Computed values

Q: What does LC-ωPBE give for hexagonal ordered Li<sub>3</sub>Sb<sub>0.5</sub>As<sub>0.5</sub> [P-6m2, no. 187] (1 + 1 superlattice)?
A: The computed E<sub>g</sub> is 4.90 eV.

Task: estimate the MACE-MPA-0 (machine-learned potential) result for hexagonal Zr<sub>4</sub>C<sub>2</sub>TeSe [P-6m2, no. 187].
Answer: formation enthalpy -1.07 eV atom⁻¹

Task: estimate the SevenNet-l3i5 (machine-learned potential) result for tetragonal AgMn<sub>2</sub>GaTe<sub>4</sub> [I-42m, no. 121].
Answer: formation enthalpy -0.21 eV atom⁻¹

Q: What does r²SCAN give for monoclinic Ga<sub>2</sub>AlB<sub>2</sub>N<sub>5</sub> [Cm, no. 8]?
A: The volume per atom is 8.8 Å^3/atom.

Task: estimate the GGA-PBEsol result for MgGeZn3O5 [Imm2] (on the lattice of MgCdZn3O5).
Answer: computed E<sub>g</sub> 0.00 eV

Q: What does GGA-PBEsol give for cubic ordered Mg<sub>1.75</sub>Zn<sub>0.25</sub>Ge [P-43m, no. 215]?
A: The lowest q = 0 optical phonon frequency ν<sub>opt</sub> (minus sign if imaginary) is 89.23 cm-1.

Q: What does LDA give for monoclinic Li<sub>5</sub>InO<sub>4</sub> [C2/m, no. 12]?
A: The volume per atom is 10.1 Å^3/atom.

Task: estimate the r²SCAN result for cubic Ni<sub>3</sub>PdIn<sub>4</sub> [Im-3m, no. 229].
Answer: bulk modulus B 135 GPa

Task: estimate the r²SCAN result for CuAu-type copper indium selenide (+3% biaxial strain in the (001) plane).
Answer: volume per atom 25.1 Å^3/atom
Experimentally, unstrained CuInSe2 (I-42d) has a volume of 24.26 Å³/atom (diffraction).

Q: What does GGA-PBEsol give for tetragonal Ni<sub>4</sub>AgAl<sub>5</sub> [P4/mmm, no. 123] (remark: without LO-TO splitting)?
A: The highest Γ-point phonon frequency is 371 cm-1.

Task: estimate the CAM-B3LYP result for pyrite-type PbO2 [Pa-3].
Answer: computed E<sub>g</sub>^dir 2.431 eV and ΔE relative to Pnnm 69.19 meV per atom

Task: estimate the r²SCAN result for orthorhombic ScZr<sub>4</sub>Cd [Cmmm, no. 65] (remark: doubtful: it relaxed to a cell whose proportions differ from the given one's by over 8%).
Answer: density of states N(E) averaged over approximately E<sub>F</sub> ± 0.2 eV 0.998 states/eV per atom, Voigt–Reuss–Hill shear modulus 30.63 GPa, polycrystalline Young's modulus (Hill) 81.25 GPa, ν<sub>H</sub> 0.326, longitudinal acoustic velocity (polycrystalline average) 4.342 km/s and aggregate shear-wave velocity V<sub>S</sub> 2.204 km/s

Q: What does r²SCAN give for In3GaPSb3 [R3m]?
A: The formation enthalpy is -0.23 eV atom⁻¹.

Task: estimate the HSE result for hexagonal Ti<sub>3</sub>Mo<sub>3</sub>Ge<sub>2</sub>Si [P-62m, no. 189] (-1% uniaxial strain along [0001]).
Answer: computed E<sub>g</sub> 0.00 eV

Q: What does EAM (force field) give for tetragonal FeCo<sub>2</sub>Pt [P4/mmm, no. 123]?
A: The bulk modulus B is 182 GPa.

Task: estimate the PET-OMat-S (machine-learned potential) result for BaLaCa2Pt [P4/mmm].
Answer: volume per atom 39.2 Å^3/atom